DFT results

formula  space group  case  method  remark  result  experiment
zinc-blende SiGe  F-43m  -0.8% biaxial strain in the (001) plane  GW (G0W0 from PBE)  -  calculated Eg^dir 2.657 eV  -
HfSnS4  -  sheet  PET-OMAD-S (machine-learned potential)  -  E_f -0.97 eV per atom  -
15R-ZnS  R3m  -  PBE  -  mean atomic volume 20.2 A^3/atom  volume = 19.85 Å³/atom (15-layer polytype, diffraction)
ordered Hf0.5Ti0.5O2  Cm, monoclinic  under uniaxial strain of -1% in the [010] direction  PBE  doubtful  harmonic average of the effective mass of holes over crystal directions 4.111 m_0  -
CrWVO6  P-421m  +2.4% biaxial strain in the (001) plane  MACE-MPA-0 (machine-learned potential)  -  energy relative to the unstrained structure 11.40 meV per atom; avg. in-plane stress (+ = tension) 6.622 GPa  -
SrCaSn2O6  P4/mmm, tetragonal  -  LDA  -  effective mass of electrons 0.16 m_0  -
cubic LaCoO3  Pm-3m, cubic  -  WC  doubtful  net spin moment 0.31 μB/atom  LaCoO3 (phase not stated): saturation moment per atom = 0.14 μB (epitaxial film under tensile strain)
antifluorite Mg2Pb  -  under uniaxial strain of -1% in the [110] direction  PET-OMat-S (machine-learned potential)  -  energy relative to the unstrained structure 0.412 meV per atom; axial stress under uniaxial loading (tensile positive) -0.495 GPa  -
3C-SiC  F-43m, cubic  uniaxial strain ∥ [001]: +2%, transverse dimensions constant  GFN1-xTB (tight binding)  -  energy relative to the unstrained structure 4.574 meV per atom; axial stress under uniaxial loading (tensile positive) 6.443 GPa  -
Ag6InSn  P4/mmm, tetragonal  -  MACE-MPA-0 (machine-learned potential)  -  incompressibility 67 GPa  -
B2 MgPd  -  under uniaxial strain of +1% in the [001] direction  PBEsol  doubtful  average electron speed at the Fermi level 6.129 10⁵ m/s  -
TiSn3S8  Pm, monoclinic  (001)-plane biaxial strain: +1.6%, cell clamped out of plane  vdW-DF-cx  -  density of states within about 0.4 eV of the Fermi energy 0.138 states/eV per atom  -
Mg4HfTiO8  P222_1, orthorhombic  biaxially strained by +1.6% in the (001) plane  r2SCAN  -  energy relative to the unstrained structure 3.561 meV per atom; avg. in-plane stress (+ = tension) 3.339 GPa  -
TiInO3  R3c, rhombohedral  -  SevenNet-l3i5 (machine-learned potential)  -  E_f -2.17 eV per atom  -
Ta2NbN3  P-62m, hexagonal  uniaxial strain ∥ [0001]: +3%, transverse dimensions constant  PBEsol  -  calculated bandgap 0.00 eV  -
PbHfO3  Amm2, orthorhombic  -  WC  -  mean atomic volume 14.1 A^3/atom  PbHfO3 (Pbam): volume = 14.10 Å³/atom (100 K, diffraction)
SnO  Pmn2_1, orthorhombic  biaxially strained by +2.4% in the (010) plane  rVV10  without LO-TO splitting  maximum zone-center phonon frequency (no LO-TO splitting) 470 1/cm  -
B2 TiRu  -  uniaxial strain ∥ [001]: +3%, transverse dimensions constant  LDA  without LO-TO splitting  maximum zone-center phonon frequency (no LO-TO splitting) 218 1/cm  -
W3MoS8  P-6m2  at 2 GPa  GFN1-xTB (tight binding)  -  mean atomic volume 16.6 A^3/atom  -
CuGaBr4  P2/m, monoclinic  -  PBE+D3(BJ)  -  D_calc 5.070 g/cm3; mean nearest-neighbor separation 2.563 Å; cell length a 6.101 Å; b 3.756 Å; cell parameter along the c axis 6.472 Å; cell angle beta (conventional cell) 90.41 degrees  -
Co7Sn4  P-6m2, hexagonal  -  PBE  -  E_f 0.12 eV per atom  -
BAs  P63/mmc  -1.5% biaxial strain in the (0001) plane  GFN1-xTB (tight binding)  -  mean atomic volume 16.6 A^3/atom  unstrained BAs (F-43m): volume = 13.63 Å³/atom (diffraction)
LaYAl2O6  I-42m, tetragonal  uniaxial strain ∥ [001]: +1%, transverse dimensions constant  SevenNet-l3i5 (machine-learned potential)  -  energy relative to the unstrained structure 1.150 meV per atom; axial stress under uniaxial loading (tensile positive) 3.384 GPa  -
In3P2As  P3m1  -  B3LYP  -  calculated bandgap 0.93 eV  -